PtFe (space group Pm3̄m), lattice parameters set to CoFe values / PBE / net magnetization: 1.45 μ_B/atom; vs expt.: unstrained PtFe (P4/mmm): net moment 1.7 μB/atom
Cs₂K₂Mn₃O₆ (space group C2/m) / r²SCAN / net magnetization: 0.00 μ_B/atom
RuFe (space group R3̄m) / r²SCAN (remark: not the ground state) / net magnetization: 1.36 μ_B/atom
TiPbCSn (space group P3m1), pressure: 4 GPa / RPBE / net magnetization: 0.13 μ_B/atom
TbCuIn (space group P6̄2m), ε_biax = -2.25% in the (0001) plane / PBEsol / net magnetization: 2.04 μ_B/atom
Fe₂Te₃O₉ (space group P6₃/m) / r²SCAN / net magnetization: 0.00 μ_B/atom
FeSi-type manganese silicide, ε_biax = -1% in the (001) plane / PBE / net magnetization: 0.48 μ_B/atom; vs expt.: unstrained MnSi (P213): saturation moment per atom 0.2 μB (magnetization measurement)
Ba₂ZrRuO₆ (space group Fm3̄m), pressure: 1.5 GPa / LAK / net magnetization: 0.20 μ_B/atom
VWMo₂S₈ (space group P3m1), lattice parameters set to NbWMo₂S₈ values / PBE / net magnetization: 0.07 μ_B/atom
Re₂O₄Cl₅ (space group P1), ε_biax = +0.75% in the (001) plane / rev-vdW-DF2 (remark: doubtful: the cell isn't fully relaxed) / net magnetization: 0.09 μ_B/atom
LaCrGe₃ (space group P6₃/mmc), ε_biax = +3% in the (101̄0) plane / PBEsol / net magnetization: 0.26 μ_B/atom; vs expt.: unstrained LaCrGe3 (hexagonal, P63/mmc): saturation moment per atom 0.25 μB
Mn₆SnGe (space group P4/mmm), uniaxial strain ∥ [100]: +0.5% / PBE (remark: not the ground state) / net magnetization: 1.60 μ_B/atom
NaCrSe2 (space group R-3m) / LDA / net magnetization: 0.75 μ_B/atom; vs expt.: saturation moment per atom 0.75 μB (single crystal, in a saturating field, 2 K, SQUID magnetometry)
TiCo₂Al₂ (space group I4/mmm), ε_biax = +2% in the (001) plane / PBE / net magnetization: 0.52 μ_B/atom
PbVNAs (space group P3m1) / rev-vdW-DF2 / net magnetization: 0.26 μ_B/atom
Bi₂FeAlO₆ (space group Pmm2), ε_biax = -1% in the (001) plane / rev-vdW-DF2 (remark: not the ground state) / net magnetization: 0.50 μ_B/atom